ordered LiBr₁.₅Cl₀.₅O₂ in P2
functional: r²SCAN+rVV10
remark: without LO-TO splitting
highest-frequency Γ mode without LO–TO splitting: 1150 1/cm

double perovskite SnMgLa₂O₆
functional: r2SCAN meta-GGA
remark: without LO-TO splitting
highest-frequency Γ mode without LO–TO splitting: 655 1/cm
measured: highest zone-centre phonon = 668.6 cm⁻¹ (powder, Raman)